RaU(PO₄)₂ (C2/c) by r2SCAN+U => local magnetic moment on U 1.73 Bohr magnetons
Ta₃H₂ (C2/m) by r2SCAN => imaginary part of the dielectric constant due to interband transitions at 3 eV 16, imaginary part of the dielectric constant due to interband transitions at 5 eV 16
Li₂Co₁₂P₇ (P-6) by r2SCAN => total magnetic moment per atom 0.00 μB/atom
RhIr₃Al₄ (I4/mmm) by r2SCAN => volume-normalised absorption cross-section of a small spherical particle in water over 400–700 nm 16 μm²/μm³, volume-normalised absorption cross-section of a small spherical particle in water over 700–1350 nm 6.4 μm²/μm³
TbCuSb2 (P4/nmm) by r2SCAN => wavelength of the reflectance dip 470 nm, minimum reflectance of the dip 46 %
MgSiAsP (Cc) by r2SCAN => r2SCAN gap without SOC 1.53 eV
In₂WO₆ (P2₁2₁2₁) by r2SCAN => average volume of indium atoms by Bader partitioning 11.7 Å3, average volume of tungsten atoms by Bader partitioning 8.5 Å3, average volume of oxygen atoms by Bader partitioning 13.1 Å3
RbK₂TbV₂O₈ (P-3m1) by r2SCAN => volume 16.8 A^3/atom; vs experiment: volume 17.04 Å³/atom (diffraction)
Cs₂SnAs₂ (Ibam) by r2SCAN+rVV10 shifted to the HSE06 gap => computed onset energy in excess of the band gap E_g 0.42 eV, absorption threshold for vertical transitions at α = 10 μm⁻¹ 2.27 eV, 589 nm absorption coefficient due to k-conserving transitions 1.1 per μm, η_max of an ideal 0.5 μm thick solar cell (direct transitions only) 16.1 %
K₃Au₃Bi₂ (R-3m) by r2SCAN+rVV10 => computed minimum direct band gap 0.95 eV, computed band-gap energy (incl. SOC) 0.52 eV
Ti₃VFe₄ (P4/mmm) by r2SCAN => volume 13.3 A^3/atom
C₁₂H₁₀Cl₂N₂O₄Pd (P-1) by r2SCAN+rVV10 => effective mass of electrons at an angle of 5° to [1−1−1] 1.1 m0, effective mass of electrons at an angle of 29° to [1−11] 9.7 m0, effective mass of electrons at an angle of 25° to the crystallographic a axis 20 m0
Sc₂Mn₃Ru (C2/m) by r2SCAN => EFG tensor eigenvalue V_zz for Sc -0.80 ×10²¹ V/m², (V_xx − V_yy)/V_zz at the Sc site 0.03, unsigned quadrupole coupling constant (QCC) of Sc 4.26 MHz, highest Sc NQR frequency 0.912 MHz, EFG tensor eigenvalue V_zz for Ru -5.86 ×10²¹ V/m², (V_xx − V_yy)/V_zz at the Ru site 0.79
NbPtGa (P6₃/mmc) by r2SCAN => spectral width of the indefinite-permittivity range 0.00 eV, mean interband ε″ (800–2500 nm) 34
MgFe₃P₂ (C2/m) by r2SCAN => NN Fe–P separation 2.13 Å, NN Mg–P separation 2.78 Å
Co₂PdGe₂ (P4/mbm) by r2SCAN => volume 12.7 A^3/atom
Rb2LiLuSb2 (Ibam) by r2SCAN+rVV10 => EFG tensor eigenvalue V_zz for Sb 10.0 ×10²¹ V/m², (V_xx − V_yy)/V_zz at the Sb site 0.15, unsigned quadrupole coupling constant (QCC) of Sb 132 MHz, highest Sb NQR frequency 39.4 MHz
MnGeO3 (Pmma) by r2SCAN + SOC => magnetocrystalline anisotropy K 0.21 MJ/m³, magnetic anisotropy energy (MAE) 0.066 meV per magnetic atom; vs experiment: MnGeO3 (orthopyroxene (enstatite type), Pbca): magnetic anisotropy constant 0.0043 MJ/m³ (K1 within the (100) plane, antiferromagnetic state)
C6H10O (P212121) by r2SCAN+rVV10 => computed minimum direct band gap 4.12 eV
In₄I₄Br (C2/m) by r2SCAN+rVV10 => N(E_F) including spin-orbit coupling 0.49 per eV per atom
Cu₂FeO₄ (I4₁/amd) by r2SCAN+U => NN Cu–O separation 1.87 Å, NN Fe–O separation 1.89 Å
EuGe₃ (P6₃/mmc) by r2SCAN => nearest-neighbour Ge–Ge distance 2.63 Å, NN Eu–Ge separation 3.19 Å
LaAuZn₁₁ (C2/m) by r2SCAN => average volume of lanthanum atoms by Bader partitioning 22.0 Å3, average volume of gold atoms by Bader partitioning 21.4 Å3, average volume of zinc atoms by Bader partitioning 15.1 Å3
TaFe₄Rh (F-43m) by r2SCAN => E_form -0.11 eV atom⁻¹